Compound & Space group & System & experimental value & Method & Atomic volume [Å^3/atom] \\
\hline
TiZrO2 & P321 & - & - & r2SCAN-L & 12 \\
SnPb4S4Se & R-3m & +2% biaxial strain in the (0001) plane & - & vdW-DF-cx & 26 \\
Sn2In3GeSb3 & R3 & - & - & r2SCAN & 28 \\
AlSb & F-43m & - & volume 28.86 Å³/atom (diffraction) & AFQMC & 29 \\
L12 ZrPt3 & Pm-3m & - & volume 15.88 Å³/atom (diffraction) & TM & 16 \\
W4La2SiGe3C2 & I4mm & - & - & r2SCAN & 17 \\
cubic SnRuMn2 & F-43m & -1% biaxial strain in the (111) plane & - & HISS & 16 \\
AlN & P42/mnm & +3% uniaxial strain along [110] & unstrained AlN (P63mc): volume 10.43 Å³/atom (diffraction) & SCAN & 11 \\
Na2HOCl & P21/m & - & - & SevenNet-0 (machine-learned potential) & 16 \\
COS & R3m & at 4.5 GPa & - & r2SCAN+D3(BJ) & 16 \\
alpha-Co & P63/mmc & -1% uniaxial strain along [1-100] & unstrained Co (P63/mmc): volume 11.07 Å³/atom (diffraction) & EAM (force field) & 11 \\
zinc-blende CuBr & - & - & volume 23.09 Å³/atom (diffraction) & PET-OMat-S (machine-learned potential) & 23 \\
AlGa2Tl2As5 & I-4m2 & - & - & PBEsol & 25 \\
CuPS3 & P42/mnm & at 8 GPa & - & r2SCAN & 18 \\
CdPbSSe & P63mc & at 1 GPa & - & rVV10 & 29 \\
In3Ga2AlP2As4 & P1 & - & - & MACE-MPA-0 (machine-learned potential) & 25 \\
Lu2C3N6 & R32 & - & volume 15.16 Å³/atom (293 K, diffraction) & PBEsol & 15 \\
Ga2SeI4 & I4/mmm & - & - & PBEsol & 34 \\
AlY5N6 & Cmmm & - & - & r2SCAN+D3(BJ)-ATM & 14 \\
Ba5S4Se & C2/m & - & - & HSE06 & 34 \\
Sr3ZnCuO5 & Imm2 & - & - & PBEsol & 14 \\
hexagonal CdTe & - & - & CdTe (F-43m): volume 34.01 Å³/atom (diffraction) & PET-MAD-S 1.6 (machine-learned potential) & 35 \\
SnZnSe2 & R3m & at 2 GPa & - & vdW-DF2 & 29 \\
CdZn4Te5 & P3m1 & -1% biaxial strain in the (0001) plane & - & PET-OMat-S (machine-learned potential) & 30 \\
CuYBC & P4/nmm & - & - & SOGGA11 & 13 \\
VTi2Ge6 & C222 & - & - & HSE06 & 15 \\
NiPdF6 & R-3 & - & - & PBEsol & 12 \\
PbLaO2Cl & I4mm & - & - & PBEsol & 20 \\
InGa2NSb2 & Cm & - & - & PBEsol & 23 \\
LaInSiGe & P3m1 & - & - & r2SCAN+SOC & 24 \\
In2CdSiO6 & R3 & - & - & WC & 11 \\
Ir2HfB2 & I4/mmm & - & - & LDA & 12 \\